GGA-PBE gives zinc-blende BeSe (F-43m) a volume of 17.4 Å³/atom. GGA-PBEsol gives cubic ZnSe (biaxially strained by -2% in the (001) plane) a volume of 21.9 Å³/atom. When unstrained ZnSe (F-43m) is measured, the volume is 22.55 Å³/atom (diffraction). WC gives BP (P-6m2) a volume of 10.3 Å³/atom. When BP (F-43m) is measured, the volume is 11.77 Å³/atom (diffraction). AM05 predicts that rock-salt NbC (Fm-3m) (-0.8% biaxial strain in the (111) plane) has a volume of 11.0 Å³/atom. Experiment gives unstrained NbC (Fm-3m) a volume of 11.16 Å³/atom (diffraction). GGA-PBEsol predicts that Na (P63/mmc) (remark: doubtful) has a volume of 35.4 Å³/atom. As measured, Na (P63/mmc) has a volume of 37.81 Å³/atom (5 K, diffraction). PET-MAD-S 1.6 (machine-learned potential) gives AlB2N2P (I-4m2) (under uniaxial strain of -3.6% in the [100] direction) a volume of 9.2 Å³/atom. GGA-PBEsol gives AlPbGeH (P3m1) a volume of 18.3 Å³/atom. GGA-PBEsol predicts that TaMoCN (P3m1) has a volume of 10.5 Å³/atom. BKS (force field) gives α-quartz SiO2 (P3121) a volume of 12.7 Å³/atom. In experiments on it, the volume is 12.62 Å³/atom (diffraction). GFN1-xTB (tight binding) predicts that InGaN2 (R3m) (+2.4% uniaxial strain along [0001]) has a volume of 15.1 Å³/atom. r²SCAN gives ScInN2 (I-42d) a volume of 15.1 Å³/atom. PET-OMat-S (machine-learned potential) gives antifluorite Li2Te (Fm-3m) (external pressure of 1.5 GPa) a volume of 21.8 Å³/atom. Experimentally, Li2Te (Fm-3m) at ambient pressure has a volume of 22.93 Å³/atom (diffraction). GGA-PBEsol gives CuAu-ordered GaInP2 a volume of 22.7 Å³/atom. AM05 gives hexagonal InN a volume of 15.9 Å³/atom. In experiments on it, the volume is 15.39 Å³/atom (diffraction). PET-OMat-S (machine-learned potential) predicts that TaVN (P3m1) has a volume of 12.2 Å³/atom. PET-OMAD-S+D3(BJ) (machine-learned potential) predicts that AlGa2NAs2 (I-4m2) (biaxially strained by +2% in the (001) plane) has a volume of 18.2 Å³/atom.